Q: What does MACE-MPA-0 (machine-learned potential) give for Li4NbO4 (space group I4/m) (+1.5% uniaxial strain along [100], other dimensions held)?
A: The energy relative to the unstrained cell is 0.876 meV/atom and the uniaxial stress, positive in tension is 1.663 GPa.

Q: What does PBEsol give for CdZnO2 (space group R3m)?
A: The lattice constant a is 3.366 Å, the lattice constant c is 17.02 Å, the density is 6.258 g/cm³, the mean distance to the nearest neighbour is 2.018 Å, the shortest distance from Zn to its first shell of neighbours is 1.937 Å and the longest distance from Zn to its first shell of neighbours is 2.032 Å.

Q: What does HSE06@PBE give for ZnCdSn2O6 (space group R3)?
A: The computed band gap is 2.69 eV.

Q: What does PBE give for KLiTa2O6 (space group Pmm2) (remark: doubtful)?
A: The hole mass (harmonic mean over directions) is 1.701 m_e.

Task: estimate the WC result for wurtzite AlP (space group P63mc).
Answer: hole mass (harmonic mean over directions) 0.435 m_e, shear modulus (Hill average) 44.13 GPa, Young's modulus (Hill average) 113.3 GPa, elastic constant C11 152.4 GPa and elastic constant C12 61.50 GPa

Task: estimate the PBE result for Ho2CoGa6Si4 (space group R-3m).
Answer: lattice constant a 4.109 Å and lattice constant c 50.75 Å

Q: What does r2SCAN give for SnV3O7 (space group P21/m)?
A: The largest spin moment on one atom is 1.190 μB.

Task: estimate the PET-OMat-S+D3(BJ) (machine-learned potential) result for Tl2Ga2SSe3 (space group P3m1).
Answer: formation energy -0.33 eV per atom

Task: estimate the PBEsol result for Mg5Zn2O7 (space group R-3m) (+1.5% uniaxial strain along [11-20]).
Answer: lattice constant c 51.01 Å, density 4.534 g/cm³, mean distance to the nearest neighbour 2.097 Å, shortest distance from Mg to its first shell of neighbours 2.088 Å, longest distance from Mg to its first shell of neighbours 2.128 Å and mean transverse strain -0.334 %

Task: estimate the BLYP result for TiZrO4 (space group P-4m2).
Answer: computed band gap 2.35 eV
When TiZrO4 (alloy, Pbcn) is measured, the band gap is 3.65 eV (diffuse reflectance at room temperature).

Task: estimate the r2SCAN result for α-LiBi (at 2 GPa) (remark: doubtful).
Answer: density of states within about 0.2 eV of the Fermi level 0.296 states/eV per atom

Task: estimate the RPBE result for beta-brass (CuZn) (space group Pm-3m).
Answer: elastic constant C44 76.55 GPa and Poisson's ratio (Hill average) 0.363
Measurements on it find a C44 of 82.4 GPa (experiment) and a Poisson's ratio of 0.356 (298 K, adiabatic, Hill average of single-crystal elastic constants, ultrasonic).